r²SCAN+rVV10 run on ScCu3In2O6 [C2/m], (010) surface, 4.9 Å film finished: ionisation energy = 4.56 eV
DFT-PBEsol run on BaSrTi₂O₆ [R3m, rhombohedral], Cl(O) (6-fold site), with 8.33% chlorine finished: theoretical largest gap near EF = 1.808 eV, theoretical E_LUMO − E_HOMO = 0.000 eV; vs measured: Ba0.5Sr0.5TiO3 (alloy, Pm-3m): optical gap = 3.05 eV (film, spin-coated at 5500 rpm on Si, annealed at 850 C, Tauc plot from reflectance)
PW91 run on CoAgCu [I4mm, tetragonal] finished: density of states within about 0.2 eV of the Fermi energy = 0.936 states/eV per atom, average Fermi velocity = 3.106 10⁵ m/s, spin polarisation near the Fermi level = -71.25 %, maximum local spin moment = 1.631 μB
PET-OMat-S (machine-learned potential) run on Ir finished: atomic volume = 14.5 Å^3/atom; vs measured: volume = 14.15 Å³/atom (diffraction)
LAK run on Si₂CGe [P3m1, trigonal], Bi(Ge), sublattice concentration 1/9 finished: density of states within about 0.4 eV of the Fermi energy = 0.191 states/eV per atom
SevenNet-0 (machine-learned potential) run on InGaSb₂ [C222, orthorhombic] finished: atomic volume = 26.5 Å^3/atom
DFT (r2SCAN) run on In₂AlSb₃ [P3m1, trigonal], Alᵢ (q = 0), pure-element reservoirs, 24-atom supercell finished: formation energy E_f = 2.23 eV
DFT-PBEsol run on (010) GaAlN₂ surface [Pmc2₁, orthorhombic], 16.5 Å thick layer finished: theoretical band gap = 2.20 eV
HSE06@PBE run on CaCdBr4 [P2/m], sheet, 2 layers finished: theoretical minimum direct energy gap = 4.427 eV
vdW-DF-cx run on delafossite CuInO2 [R-3m], (11-20) surface, 10.1 Å film (remark: doubtful: it includes the strain energy of another functional's geometry) finished: surface energy per unit area = 1.17 J/m²
DFT-PBE run on B27 TiSi, Cᵢ (q = 0), 32-atom simulation cell, Ti-rich chemical potentials finished: formation energy E_f = 1.66 eV
DFT (r2SCAN) run on (101̄0) Ti₃CN₂ surface [P3̄m1, trigonal], 5.2 Å thick layer (remark: doubtful: it includes the strain energy of another functional's geometry) finished: surface energy per unit area = 3.21 J/m²
DFT (r2SCAN) run on alpha′-Ag₃In, Au(Ag), sublattice concentration 1/24 (remark: doubtful) finished: density of states within about 0.4 eV of the Fermi energy = 0.308 states/eV per atom
r²SCAN+D3(BJ)-ATM run on MoSeTe [Pnma], sheet, 3 layers finished: cleavage energy = 0.31 J/m²
rev-vdW-DF2 run on NbMoSe₄ [P6̄m2, hexagonal], Cr(Mo), sublattice concentration 1/4 (remark: doubtful) finished: density of states within about 0.4 eV of the Fermi energy = 0.415 states/eV per atom
DFT (LDA) run on CaZrO3 [I4/mcm] (remark: doubtful) finished: harmonic mean of the directional hole effective masses = 0.818 m₀
DFT (LDA) run on InSe [R3m, rhombohedral], two-dimensional crystal, 3-layer slab finished: electron affinity χ = 4.86 eV; vs measured: InSe (layered, R3m): electron affinity = 4.45 eV (few layers)
DFT-PBEsol run on Na₃SbO₄ [P4̄3n, cubic], Ge(Sb), sublattice concentration 1/4 finished: substitutional energy = 0.72 eV
DFT-PBEsol run on rhombohedral Bi [R-3m] finished: lattice parameter along the a axis = 4.526 Å, unit cell dimension c = 11.64 Å, density = 10.08 g/cm3, average nearest-neighbor distance = 3.079 Å, minimum interatomic distance = 3.079 Å; vs measured: a = 4.546, c = 11.862 Å (hexagonal axes, 298 K, asymmetric X-ray film method), density = 9.8 g/cm³ (rhombohedral, 298 K)
DFT-PBE run on (111) antifluorite Mg₂Sn surface [Fm3̄m, cubic], 15.7 Å thick layer finished: theoretical band gap = 0.16 eV; vs measured: bulk Mg2Sn (antifluorite, Fm-3m): band gap = 0.21 eV (298 K)
DFT (r2SCAN) run on fluorite-type Al2Cu [Fm-3m], (110) surface, 16.4 Å film finished: density of states within about 0.2 eV of the Fermi energy = 0.308 states/eV per atom
PET-OMat-S+D3(BJ) (machine-learned potential) run on Mg₂Cd₂HgSe₅ [C2, monoclinic] finished: Voigt–Reuss–Hill shear modulus = 14.26 GPa, VRH-averaged elastic modulus E = 39.00 GPa, maximum zone-centre phonon frequency ω_max of the modelled cell = 289.1 cm^-1, Poisson's ratio (Voigt–Reuss–Hill average) = 0.367, polycrystalline longitudinal sound velocity = 3.608 km s⁻¹, polycrystalline transverse sound velocity = 1.653 km s⁻¹
DFT (r2SCAN) run on PbFCl-type BaFCl finished: conduction-band effective mass = 0.56 m₀
DFT-PBE run on CoNiSi4 [P4/mmm], neutral Co vacancy, 24-atom cell finished: mean outward NN displacement Δr around the defect = -0.034 Å, largest displacement of a host atom = 0.159 Å
hybrid DFT (HSE06) run on B3 BeS finished: theoretical band gap = 4.11 eV; vs measured: band gap = 5.5 eV
DFT (r2SCAN) run on SbPO4 [P21/m], (010) surface, 7.3 Å film finished: ionisation energy = 7.18 eV
HSE06@PBE run on MoS₂, S(Mo) (q = 0) in a sheet, cell size N_atoms = 36 finished: electron affinity χ = 4.78 eV
DFT (LDA) run on Ag2SiTeO6 [R3], Ge substituting for Si, 1 in 4 finished: substitutional energy = 2.98 eV
PBEsol+D3(BJ) run on In₂AlP₃ [P3m1, trigonal], Va(In) (q = 0) (site 2 of 2), pure-element reservoirs, 24-atom supercell (remark: doubtful: it includes the strain energy of another functional's geometry) finished: formation energy E_f = 4.24 eV
r²SCAN+rVV10 run on Mg₆CdZnO₈ [P4/mmm, tetragonal], As(O) (next to 6 Mg), sublattice concentration 1/16 finished: total spin moment per cell = 0.997 μB, maximum local spin moment = 0.285 μB
PBEsol+D3(BJ) run on As₁₅Te [Cm, monoclinic], two widely spaced dopants (remark: doubtful: it includes the strain energy of another functional's geometry) finished: energy of the pair relative to the two isolated defects = -0.118 eV
PET-OMat-S (machine-learned potential) run on WMoN2 [P3m1] finished: bulk modulus = 369 GPa